{"formula": "LaSiTe3", "sg": "R-3, #148", "xc": "r2SCAN+rVV10", "magnetic moment per atom [μB/atom]": 0.00}
{"formula": "KIn3CrMo11S12", "sg": "P1", "xc": "HSE06 hybrid DFT", "calculated band gap [eV]": 0.42}
{"formula": "vanadium(V) oxide (V2O5)", "sg": "Pnnm, #58", "xc": "r2SCAN meta-GGA", "shear modulus G [GPa]": 31, "elastic modulus (E) [GPa]": 77}
{"formula": "(111)-oriented MgPt2Sn3 surface", "sg": "I-42d, #122", "xc": "DFT (PBEsol)", "surface formation energy [J m⁻²]": 0.92}
{"formula": "YTcSi2", "sg": "Cmcm, #63", "xc": "r2SCAN meta-GGA", "magnetic moment per atom [μB/atom]": 0.00}
{"formula": "Ni6P2S", "sg": "P-62m, #189", "xc": "HSE06 hybrid DFT", "calculated band gap [eV]": 0.00}
{"formula": "MgBe4O5", "sg": "I-4, #82", "xc": "r2SCAN+rVV10", "magnetic moment per atom [μB/atom]": 0.00}
{"formula": "arsenic selenide (As2Se3)", "sg": "R3, #146", "xc": "r2SCAN+rVV10", "volume [Å3/atom]": 30.2, "experiment": "As2Se3 (P21/c): volume = 25.62 Å³/atom (diffraction)"}